DFT results

1. Hf3WO8 [Cmmm], (010) surface, 3.5 Å film: DFT (PBE) workfunction 4.97 eV
2. TiZrHf₂O₈ [P4̄2m, tetragonal]: HSE06 hybrid DFT calculated widest band gap in the vicinity of the Fermi level 5.135 eV, calculated E_gap (HOMO-LUMO) 5.135 eV
3. Cs₃BrI₂ [P4/mmm, tetragonal], (110) surface, 6.3 Å thick layer: DFT-LDA (remark: doubtful: it includes the strain energy of another functional's geometry) specific surface energy 0.18 J/m²
4. TiZrMoHfO₈ [P2, monoclinic]: PET-OMat-S (machine-learned potential) volume 13.5 Å³/atom
5. rock-salt YSe [Fm-3m]: DFT (PBE) (remark: doubtful) density of states within about 0.4 eV of the Fermi energy 0.434 states/eV per atom
6. GaInSeTe [P3m1, trigonal]: PET-OMat-S+D3(BJ) (machine-learned potential) elastic stiffness constant C44 9.27 GPa
7. KCu4Se3 [P4/mmm], Hf substituting for K, 1 in 4: DFT (PBEsol) density of states within about 0.4 eV of the Fermi energy 0.244 states/eV per atom
8. FeRu [Pm3̄m, cubic], (110) surface, 10.5 Å thick layer: DFT (PBE) calculated bandgap 0.00 eV
9. Pb₃SnPt₄Ti₄ [P4̄3m, cubic]: MACE-MPA-0 (machine-learned potential) volume 21.0 Å³/atom
10. Cu3SbSe4 [I-42m]: SCAN density of states within about 0.4 eV of the Fermi energy 0.405 states/eV per atom
11. WTiTe₈ [P422, tetragonal]: DFT (PBEsol) (remark: without LO-TO splitting) highest optical phonon frequency at Γ 242 cm⁻¹
12. C49 HfSi₂: DFT (PBE) volume 16.4 Å³/atom [expt.: volume 16.23 Å³/atom (diffraction)]